GFN1-xTB (tight binding) run on Si4GeC2Sn (Pm, No. 6), under biaxial strain of +1.5% in the (100) plane finished: volume = 16.9 Å³ per atom
MACE-MPA-0 (machine-learned potential) run on Mn2AlSb (P2_1, No. 4), uniaxial [001] strain of +1% finished: energy relative to the unstrained cell = 0.595 meV/atom, uniaxial stress, positive in tension = 1.238 GPa
PET-OMAD-S (machine-learned potential) run on HfTa4C5 (R-3m, No. 166), under biaxial strain of -0.5% in the (0001) plane finished: volume = 11.1 Å³ per atom
PBE+D3(BJ) run on InS (R3m, No. 160), same cell size and shape as InSe (remark: without LO-TO splitting) finished: highest zone-center phonon = 260 cm⁻¹; vs experiment: unstrained InS (Pnnm): highest zone-centre phonon = 317.6 cm⁻¹ (single crystal, 300 K, Raman scattering)
DFT-PBE run on La4N2O3 (P-6m2, No. 187), pressurized to 1.5 GPa finished: change in volume = -1.366 %
DFT-PBEsol run on Mg4HfZrO8 (C2/m, No. 12) finished: formation energy = -3.09 eV per atom
DFT-PBEsol run on ZrTaC2 (R-3m, No. 166), uniaxial [0001] strain of +1.2% finished: lattice constant a = 3.198 Å, lattice constant c = 15.99 Å, density = 10.41 g/cm³, mean distance to the nearest neighbour = 2.257 Å, shortest distance from Zr to its first shell of neighbours = 2.321 Å, longest distance from Zr to its first shell of neighbours = 2.321 Å
DFT-PBEsol run on PtAu4 (Im-3m, No. 229), same cell size and shape as PtHg4 (remark: doubtful) finished: density of states within about 0.2 eV of the Fermi level = 0.518 states/eV per atom
PET-OMAD-S+D3(BJ) (machine-learned potential) run on In2Ga4P5As (Cm, No. 8) (remark: without LO-TO splitting) finished: highest zone-center phonon = 383 cm⁻¹
HSE03 run on La2PbHfO6 (R-3, No. 148) finished: calculated band gap = 3.39 eV
DFT (r2SCAN) run on Zr3SiO8 (P4/mmm, No. 123), same cell size and shape as Zr3TiO8 finished: mean distance to the nearest neighbour = 2.160 Å, mean distance from the Si site to its 8 nearest neighbours = 2.115 Å
DFT (LDA) run on B2 KI finished: hole mass (harmonic mean over directions) = 0.760 m_e